{"compound": "Ca4AuAgN2", "space_group": "Amm2", "method": "MS-PBEl", "remark": "doubtful: it includes the strain energy of another functional's geometry", "E_f [eV atom⁻¹]": -0.6}
{"compound": "B2 HfRu", "method": "PBEsol", "E_f [eV atom⁻¹]": -0.8, "expt.": "formation enthalpy = -184 kJ/mol (by calorimetry)"}